rhombohedral Pd$_{4}$MgO$_{8}$ (R$\bar{3}$m) | r²SCAN | a 6.146 Å | unit-cell edge length c 14.80 Å | crystal density 5.947 g/cm^3 | mean nearest-neighbour distance 2.037 Å | smallest first-neighbour distance of magnesium 2.120 Å | maximum first-shell bond length around magnesium 2.120 Å
antiperovskite SnCa$_{3}$O, at 2 GPa | HSE | cell volume per atom 21.9 Å3/atom [measured: SnCa3O (Pm-3m) at ambient pressure: volume = 22.59 Å³/atom (diffraction)]
monoclinic GdKSeS (P2/m) | LDA+U+SOC | magnetic moment per atom 1.74 μ_B/atom
monoclinic C$_{2}$H$_{6}$Zn (P2$_{1}$/c), at 3 GPa | HSE06+D3 | maximum first-shell bond length around carbon 1.092 Å | change in cell volume -19.16 %
tetragonal NaTl$_{2}$SbO$_{4}$ (I$\bar{4}$) | HSE (remark: doubtful) | harmonic average of the effective mass of holes over crystal directions 5.106 mₑ
tetragonal Cu$_{2}$GdP$_{2}$ (I4/mmm) | r²SCAN (remark: doubtful: it includes the strain energy of another functional's geometry) | formation energy per atom -0.72 eV atom⁻¹
tetragonal Ca₂HFBr₂ (No. 115) | GGA-PBEsol (remark: doubtful: it relaxed to a cell whose proportions differ from the given one's by over 8%) | formation energy per atom -2.27 eV atom⁻¹
SnS (P4/nmm), started as Cmce | LDA (remark: doubtful: it includes the strain energy of another functional's geometry) | relative total energy (P4/nmm phase taken as zero) -0.84 meV atom⁻¹
SrSnZr2O6 (R3) | LAK | m$_{e}$* 1.90 mₑ
trigonal SnGeO$_{3}$ (P$\bar{3}$1m) | LDA | harmonic average of the effective mass of holes over crystal directions 2.538 mₑ
rhombohedral In$_{2}$ZnAg (R$\bar{3}$m) | GGA-PBEsol | N(E) within ~0.2 eV of E$_{F}$ 0.321 states/eV per atom | arithmetic mean of the Voigt and Reuss shear moduli 17.45 GPa | aggregate Young's modulus Y (VRH) 48.02 GPa | elastic stiffness c11 71.04 GPa | elastic stiffness c12 56.88 GPa | elastic stiffness c13 51.91 GPa
tetragonal PtCo$_{3}$Ni$_{3}$Mn (P4mm) | optB88-vdW | N(E) within ~0.2 eV of E$_{F}$ 0.997 states/eV per atom | spin polarization near the Fermi level -52.11 % | largest local magnetic moment (spin contribution) 3.151 Bohr magnetons
orthorhombic AlAg$_{3}$CuTi (Amm2) | MACE-MPA-0 (machine-learned potential) | cell volume per atom 16.1 Å3/atom
orthorhombic Mo$_{2}$ZrHfSi$_{2}$ (Pmn2$_{1}$) | PET-MAD-S 1.6 (machine-learned potential) | cell volume per atom 16.7 Å3/atom
tetragonal Mn$_{5}$WSc$_{4}$ (P4/mmm), spins ferromagnetic | GGA-PBEsol | formation energy per atom 0.09 eV atom⁻¹
orthorhombic Hf$_{2}$PbSrO$_{6}$ (Pmma), Pmma order with 67% unlike pairs | HSE | computed band gap E$_{g}$ 4.57 eV
monoclinic NiZr$_{2}$HfSi$_{4}$ (Pm), -2.25% biaxial strain in the (010) plane, other dimensions held | GGA-PBEsol | N(E) within ~0.2 eV of E$_{F}$ 0.475 states/eV per atom | E(ε) − E(0) 16.16 meV atom⁻¹ | half-trace of the in-plane stress tensor (compression negative) -7.535 GPa
trigonal W$_{4}$S$_{7}$Te (P3m1) | rVV10 (remark: without LO-TO splitting) | highest phonon wavenumber at q = 0 (without LO–TO splitting) 410 cm⁻¹
trigonal Sc$_{4}$SrCaO$_{8}$ (P$\bar{3}$1m) | GGA-PBEsol | m$_{e}$* 0.46 mₑ
orthorhombic WFeO$_{4}$Cl (Pmmn), spins up-down-up-down | LDA | largest local magnetic moment (spin contribution) 3.842 Bohr magnetons | relative energy ΔE (FM start = 0) -38.55 meV per Fe atom
orthorhombic Sn$_{3}$GeO$_{8}$ (Immm), on the lattice of V3GeO8 | r²SCAN | mean nearest-neighbour distance 1.859 Å | ⟨d$_{NN}$⟩ (Sn site, 6-fold coordination) 1.953 Å
tetragonal Mo$_{2}$CaO$_{4}$ (I4$_{1}$/amd) | GGA-PBEsol | largest local magnetic moment (spin contribution) 1.462 Bohr magnetons
monoclinic Fe$_{2}$La$_{3}$Ge$_{4}$ (C2/m) | GGA-PBEsol | formation energy per atom -0.63 eV atom⁻¹
cubic Ge$_{2}$SnTiO$_{6}$ (Fm$\bar{3}$m) | MACE-MPA-0 (machine-learned potential) | formation energy per atom -1.62 eV atom⁻¹